Task: estimate the DFT-PBE result for a (001)-oriented B1 PbS surface (d_slab = 9.0 Å).
Answer: surface energy 0.2 J/m2

Q: What does LAK give for a Ge substitutional on Si (GeSi) (next to 2 Mo, 5 Si and 3 W) in tungsten molybdenum silicide (W2MoSi6) [Immm] (doped with 8.33% germanium)?
A: The density of states within about 0.4 eV of the Fermi level is 0.095 states/eV per atom.

Task: estimate the HSE06@PBE result for the (010) face of indium gallium aluminum arsenide (In2GaAlAs4) [Cm] (d_slab = 10.5 Å).
Answer: calculated band gap 1.4 eV

Q: What does r²SCAN+rVV10 give for neutral Se on the Ga site (SeGa) (site 1 of 2) in 3R-GaSe (in-plane strain: +2% biaxial, plane: (0001), cell size: 28 atoms, μ_Se at the Se-rich limit) (remark: doubtful: it includes the strain energy of another functional's geometry)?
A: The formation energy is 1.3 eV.

Q: What does DFT-PBE give for the (010) face of tungsten vanadium oxide (WVO4) [Cmmm] (d_slab = 10.3 Å)?
A: The surface energy is 0.8 J/m2.

Task: estimate the DFT-PBE result for SnSiGe2O8 [P-1].
Answer: calculated band gap 1.5 eV

Task: estimate the DFT-PBEsol result for zirconium telluride (ZrTe) [P-6m2].
Answer: lattice constant a 3.738 Å and lattice constant c 3.856 Å
Experiment gives it a = 3.76, c = 3.86 Å (diffraction).

Task: estimate the DFT-r2SCAN result for a neutral Pb vacancy defect (VPb) in Pt-Hg-Ga-Pb compound PtHg2GaPb2 [R-3m] (supercell size: 24 atoms, reference: pure elements) (remark: doubtful: it includes the strain energy of another functional's geometry).
Answer: formation energy 1.1 eV

Task: estimate the DFT-PBE result for tantalum niobium carbide (TaNbC2) [P-6m2].
Answer: lowest optical phonon at the zone centre (negative if imaginary) 109.8 cm⁻¹

Q: What does LAK give for the (010) face of magnesium cadmium zinc telluride (MgCdZn2Te4) [Cm] (d_slab = 6.6 Å)?
A: The electron affinity is 3.4 eV.

Q: What does DFT-r2SCAN give for a Zr substitutional on Ti (Zr_Ti) in hafnium titanium vanadium nitride (HfTiVN3) [P-3m1] (doped with 25% zirconium)?
A: The density of states within about 0.4 eV of the Fermi level is 0.510 states/eV per atom.

Q: What does DFT-PBEsol give for the (0001) surface of alpha-quartz GeO2 [P3221] (5.7 Å film)?
A: The ionization potential is 8.2 eV.

Q: What does PET-OMat-S+D3(BJ) (machine-learned potential) give for a neutral Ba vacancy defect (VBa) in rhombohedral BaTiO3 (-1.6% biaxial (0001) strain, 35-atom supercell, elemental reference states)?
A: The formation energy is 8.9 eV.

Task: estimate the PW91 result for SnGe4C [P3m1].
Answer: density of states within about 0.2 eV of the Fermi level 0.187 states/eV per atom

Q: What does WC give for the (11-20) surface of AgGaO2 [P3m1] (4.8 Å film) (remark: doubtful: the cells may differ in a second way, such as a distortion that only some of them made, so their differences needn't come from the stated change)?
A: The ionization potential is 6.2 eV.

Q: What does r²SCAN+D3(BJ) give for a neutral Au self-interstitial (Au_i) in gold tin antimonide (AuSn2Sb2) [P-1] (supercell size: 30 atoms, reference: pure elements) (remark: doubtful: it includes the strain energy of another functional's geometry)?
A: The formation energy is 0.7 eV.

Q: What does DFT-r2SCAN give for a neutral Te-on-S antisite in Ga4Te3S [P3m1] (under -2% of biaxial strain in the (0001) plane, 32-atom cell, from the pure elements) (remark: doubtful: it includes the strain energy of another functional's geometry)?
A: The formation energy is 0.5 eV.

Q: What does DFT (LDA) give for a neutral F self-interstitial (F_i) in rocksalt LiF (in the lithium-rich limit, using a cell of 32 atoms) (remark: doubtful: it includes the strain energy of another functional's geometry)?
A: The formation energy is 8.1 eV.

Q: What does DFT (LDA) give for a neutral single vacancy (VSi) (site 2 of 2) in R8 Si [R-3] (supercell size: 32 atoms, reference: pure elements) (remark: doubtful: it includes the strain energy of another functional's geometry)?
A: The formation energy is 2.7 eV.

Q: What does rSCAN give for a free-standing 2D crystal of MoReS3Se [Pm] (1L) (remark: doubtful)?
A: The work function is 4.9 eV.

Task: estimate the PW91 result for a (010)-oriented Ca2Ge2Se3Te3 surface [Cm] (d_slab = 7.2 Å) (remark: doubtful: it includes the strain energy of another functional's geometry).
Answer: surface energy 0.2 J/m2

Task: estimate the PET-OMAD-S (machine-learned potential) result for the V-Mo compound VMo3 [Cmmm].
Answer: lowest optical phonon at the zone centre (negative if imaginary) 115.1 cm⁻¹

Q: What does DFT-PBEsol give for a neutral Ba vacancy defect (VBa) in rocksalt BaS [Fm-3m] (32-atom supercell) (remark: doubtful)?
A: The net spin moment of the cell is 0.250 μB and the largest spin moment on one atom is 0.035 μB.

Q: What does DFT-PBEsol give for the (100) surface of D022 ZrAl3 [I4/mmm] (7.9 Å film)?
A: The calculated band gap is 0.0 eV.
Experimentally, bulk ZrAl3 (tetragonal, I4/mmm) has a band gap of 0 eV (a metal, no gap).

Q: What does DFT-r2SCAN give for the (001) surface of InBeN [Cmce] (7.5 Å film)?
A: The ionization potential is 4.3 eV.

Q: What does vdW-DF-cx give for a W substitutional on Zr (WZr) in zirconium titanium silicide (ZrTi3Si4) [Pm] (on 1 of 4 sublattice sites)?
A: The density of states within about 0.4 eV of the Fermi level is 0.398 states/eV per atom.

Task: estimate the DFT-PBE result for reidite (ZrSiO4) [I41/a].
Answer: volume 10 Å³/atom
When it is measured, the volume is 10.09 Å³/atom (diffraction).

Q: What does DFT-r2SCAN give for the (110) surface of AgCuAl2 [P4mm] (8.0 Å film)?
A: The density of states within about 0.2 eV of the Fermi level is 0.355 states/eV per atom.

Q: What does DFT-PBEsol give for a (110) film of MgIn (about 9 Å thick ({100} on the underlying cubic axes), with Cd for the outermost In)?
A: The mean distance to the nearest neighbour is 3.128 Å, the height between the outermost atoms is 6.904 Å and the distance from a replaced site to the nearest atom of the rest of the film is 3.109 Å.

Task: estimate the DFT-PBE result for the (100) face of cerium copper germanide (CeCu2Ge2) [I4/mmm] (d_slab = 4.2 Å).
Answer: magnetic moment 0.2 μB/atom

Q: What does HSE06@PBE give for a free-standing 2D crystal of 1T-HfS2 (2-layer stack)?
A: The calculated band gap is 2.1 eV.
As measured, bulk HfS2 (P-3m1) has a band gap of 2.0 eV (indirect).

Task: estimate the DFT-r2SCAN result for Co [Fm-3m].
Answer: density of states within about 0.4 eV of the Fermi level 0.744 states/eV per atom, spin polarisation near the Fermi level -67.48 % and largest spin moment on one atom 1.918 μB
When Co (cubic close-packed (fcc), nanocrystalline, Fm-3m) is measured, the ordered moment is 1.8 μB (film, 21.6 nm, for Co, 300 K, SQUID magnetometry).